CsSm2CuSe4 [Cmcm] | r²SCAN+rVV10 | cell volume per atom: 28 A^3/atom; vs expt.: volume = 27.88 Å³/atom (diffraction)
YVSi [P4/nmm, tetragonal] | r2SCAN | net spin moment: 0.2 μ_B/atom
NbV2Al [P4/mmm] | r2SCAN | imaginary dielectric function ε2 (interband only) at 0.5 eV: 18 | imaginary dielectric function ε2 (interband only) at 0.75 eV: 26 | imaginary dielectric function ε2 (interband only) at 1 eV: 37 | imaginary dielectric function ε2 (interband only) at 1.25 eV: 30 | imaginary dielectric function ε2 (interband only) at 1.5 eV: 29 | imaginary dielectric function ε2 (interband only) at 2 eV: 28
Rb5H4Cl [Immm] | r²SCAN+rVV10 | per-atom electron population of the occupied Rb(4p) states: 6.0 | occupied Rb 4p band center relative to the valence band maximum: -10.49 eV | per-atom electron population of the occupied H(1s) states: 1.6 | occupied H 1s band center relative to the valence band maximum: -0.41 eV | per-atom electron population of the occupied Cl(3p) states: 5.8 | occupied Cl 3p band center relative to the valence band maximum: -2.82 eV